How well do first-principles methods describe C9H8N2O (P21)?

### Volume
| source | value | notes |
|---|---|---|
| r2SCAN+rVV10 | 8.73 Å³/atom | calculated |
| measured | 9.17 Å³/atom | 130 K, diffraction |